First-principles data

Task: estimate the WC result for the (010) surface of Ag2TlAsS4 (space group I222) (13.6 Å film) (remark: doubtful: it includes the strain energy of another functional's geometry).
Answer: γ_surf 0.21 J m⁻²

Q: What does SevenNet-0 (machine-learned potential) give for Pd_{In}[0] in Ba2 In1 Pd3 (space group R-3m, rhombohedral) (24-atom cell, from the pure elements)?
A: The energy of formation is 0.17 eV.

Q: What does PBEsol give for S_{Cl} in Cl1 Eu1 F1 (space group P4/nmm, tetragonal) (1 in 8)?
A: The calculated widest DOS gap near the Fermi level E_F is 0.786 eV and the calculated E_gap (HOMO-LUMO) is 0.000 eV.

Q: What does HSE12 give for N_{O} (1-fold site) in F3 O4 P1 Sn3 (space group P1, triclinic) (1 in 12)?
A: The calculated widest DOS gap near the Fermi level E_F is 2.614 eV, the calculated E_gap (HOMO-LUMO) is 2.075 eV, the net spin magnetization integrated over the cell is 1 μB and the largest on-site spin moment is 0.171 μB.
Measurements on F3 O4 P1 Sn3 (R3) find an optical gap of 4.31 eV (at room temperature, by diffuse reflectance, on a powder).

Q: What does SevenNet-l3i5+D3(BJ) (machine-learned potential) give for fergusonite samarium orthoniobate?
A: The formation enthalpy is -3.12 eV/atom.

Task: estimate the r2SCAN result for CuCdGaS3 (space group Cm).
Answer: unit-cell parameter a 12.86 Å, lattice parameter b 3.848 Å and c lattice constant 5.547 Å

Task: estimate the HSE06 result for a (101)-oriented surface of Y2Ti2O5S2 (yttrium titanium oxysulfide) (space group I4/mmm, tetragonal) (7.4 Å film).
Answer: average nearest-neighbor distance 2.098 Å, z_max − z_min of the slab's atomic positions 6.321 Å and shortest interatomic contact 1.774 Å

Q: What does PBEsol give for Sn_{Si} in Sc3 Si1 Te2 (space group C2/m, monoclinic) (1 in 6)?
A: The density of states within about 0.4 eV of the Fermi energy is 0.398 states/eV per atom.

Task: estimate the r2SCAN result for the Cr1 Rh2 Te4 (110) surface (space group C2/m, monoclinic) (3.8 Å film) (remark: doubtful).
Answer: γ_surf 0.56 J m⁻²

Q: What does mTASK give for the Hf2 Mo1 Pd1 (110) surface (space group Fm-3m, cubic) (11.5 Å film)?
A: The work function φ is 3.73 eV.

Task: estimate the optB86b-vdW result for V_{Y}[0] (site 1 of 2) in ordered YSc1.5Al0.5N3 (space group C2, monoclinic) (48-atom cell, from the pure elements) (remark: doubtful: it includes the strain energy of another functional's geometry).
Answer: energy of formation 8.48 eV

Q: What does PBEsol give for the Au1 La2 Ni2 (110) surface (space group Cmmm, orthorhombic) (11.3 Å film)?
A: The density of states within about 0.2 eV of the Fermi energy is 0.817 states/eV per atom.

Q: What does r2SCAN+rVV10 give for a (100)-oriented surface of Sr2CoWO6 (strontium cobalt tungstate) (space group I4/m, tetragonal) (8.3 Å film) (remark: not the ground state)?
A: The net magnetization is 0.30 μ_B/atom.

Task: estimate the SOGGA result for the N1 O1 Zr3 (0001) surface (space group R-3, rhombohedral) (20.8 Å film).
Answer: density of states within about 0.2 eV of the Fermi energy 0.557 states/eV per atom

Task: estimate the r2SCAN result for V_{Ge}[0] (site 11 of 13) in ordered Sn0.125Ge0.8125Si0.0625 (space group Cm, monoclinic) (32-atom cell, from the pure elements).
Answer: energy of formation 1.84 eV

Q: What does r2SCAN+rVV10 give for a two-dimensional crystal of Hf2 Pt1 Se10 Sn2 (space group Cm, monoclinic) (2 layers)?
A: The cleaving energy is 0.32 J m⁻².

Task: estimate the r2SCAN+SOC result for the Heusler ScPd2In (110) surface (6.9 Å film) (remark: doubtful: it includes the strain energy of another functional's geometry).
Answer: γ_surf 1.26 J m⁻²

Task: estimate the r2SCAN+D3(BJ) result for a sheet of Cr2Te2BrI (space group Pmm2) (2 layers) (remark: doubtful).
Answer: work function φ 5.81 eV

Task: estimate the PBEsol result for the Ga3 La1 Rh1 (100) surface (space group I4mm, tetragonal) (8.6 Å film).
Answer: γ_surf 1.24 J m⁻²

Q: What does PBEsol give for Ge1 Ni1 Pt5 Si2 (space group Cm, monoclinic)?
A: The unit-cell parameter a is 6.475 Å, the lattice parameter b is 11.50 Å and the c lattice constant is 3.452 Å.

Task: estimate the LAK result for the ordered Ge0.4Si0.6 (001) surface (space group C2/c, monoclinic) (9.3 Å film, hydrogen-capped).
Answer: ionisation energy 5.03 eV

Q: What does BEEF-vdW give for a neutral Ca vacancy in CaLaNi4In2 (space group Pmm2) (32-atom cell)?
A: The density of states within about 0.4 eV of the Fermi energy is 0.801 states/eV per atom.

Q: What does r2SCAN give for the Mg1 Sn1 Sr1 (100) surface (space group Pnma, orthorhombic) (8.1 Å film)?
A: The average nearest-neighbor distance is 3.003 Å, the z_max − z_min of the slab's atomic positions is 7.291 Å and the shortest interatomic contact is 2.740 Å.

Q: What does PET-MAD-S 1.6 (machine-learned potential) give for Ge4 Mo1 Ta1 Ti4 Zr2 (space group I4mm, tetragonal)?
A: The shear modulus (VRH average) is 50.14 GPa, the Hill-averaged Young's modulus is 133.7 GPa, the largest normal-mode wavenumber at the simulation cell's Brillouin-zone center is 359.4 cm⁻¹, the ΔH_mix relative to ZrTi2TaGe2 (P4mm) and ZrTi2MoGe2 (P4mm) is -1.057 meV/atom, the Poisson's ratio (Hill) is 0.333 and the longitudinal sound velocity v_l (polycrystalline) is 5.098 km/s.